{"formula": "beta-quartz beryllium fluoride", "experiment": "volume 12.43 Å³/atom (diffraction)", "xc": "SevenNet-l3i5+D3(BJ) (machine-learned potential)", "volume per atom [A^3/atom]": 12.3}
{"formula": "LaTiO3", "sg": "I4/mcm", "experiment": "LaTiO3 (Pm-3m): volume 12.05 Å³/atom (diffraction)", "xc": "DFT (PBEsol)", "volume per atom [A^3/atom]": 11.9}
{"formula": "RuNbO4", "sg": "Cmmm", "xc": "MACE-MPA-0 (machine-learned potential)", "volume per atom [A^3/atom]": 11.7}
{"formula": "orthorhombic Zn3SSe2", "sg": "Cmc21", "xc": "PET-OMAD-S+D3(BJ) (machine-learned potential)", "volume per atom [A^3/atom]": 20.6}
{"formula": "hexagonal InGaSSe", "sg": "P63mc", "xc": "PBE+D3(BJ)", "volume per atom [A^3/atom]": 25.3}
{"formula": "4H-ZnSe", "sg": "P63mc", "experiment": "ZnSe (F-43m): volume 22.76 Å³/atom (diffraction)", "xc": "DFT (PBEsol)", "volume per atom [A^3/atom]": 22.4}
{"formula": "HT-clinoenstatite magnesium metasilicate", "experiment": "MgSiO3 (Pbca): volume 10.43 Å³/atom (diffraction)", "xc": "DFT (PBEsol)", "volume per atom [A^3/atom]": 10.9}
{"formula": "2H-tin(IV) sulfide", "sg": "P-3m1", "xc": "optB88-vdW", "volume per atom [A^3/atom]": 23.6}